corundum-type Ti2O3 in R-3c, -1.5% uniaxial strain along [1-100] by SOGGA11 => near-Fermi-level density of states (DOS, window half-width ≈ 0.2 eV) 0.586 states/eV per atom
tetragonal calcium nickel nitride (CaNiN) in #123, +0.8% uniaxial deformation along [001] by r2SCAN meta-GGA => volume per atom 15.0 Å³ per atom; vs measured: unstrained CaNiN (P42/mmc): volume = 14.98 Å³/atom (diffraction)
rhombohedral HfCo2NiO6 in #146, (0001) plane strained biaxially by +2.4%, remaining dimensions unchanged by PBEsol+U (remark: doubtful: the cells may be in different spin or electronic states, so their differences needn't come from the stated change) => net magnetic moment μ 0.40 Bohr magnetons per atom
MnB2 in P6/mmm, on the lattice of NbB2 by r2SCAN+SOC => net magnetic moment μ 1.14 Bohr magnetons per atom; vs measured: unstrained MnB2 (P6/mmm): saturation moment per atom = 0.19 μB (per Mn atom, corrected for Mn3B4 impurity)
tetragonal GaInAg2S4 in #121 by r2SCAN meta-GGA => calculated direct gap Eg,dir 0.855 eV
trigonal MnCaF6 in #149 by PBEsol+SOC => maximum site-projected spin moment 2.687 μ_B, magnitude of the largest atomic orbital magnetic moment 0.024 μ_B
rhombohedral ZrTeHI in #160 by r2SCAN+rVV10+SOC => orientationally averaged effective hole mass (harmonic average) 0.594 mₑ
rhombohedral ZnHg4Se5 in #166 by SevenNet-l3i5 (machine-learned potential) (remark: without LO-TO splitting) => highest phonon wavenumber at q = 0 (without LO–TO splitting) 140 cm^-1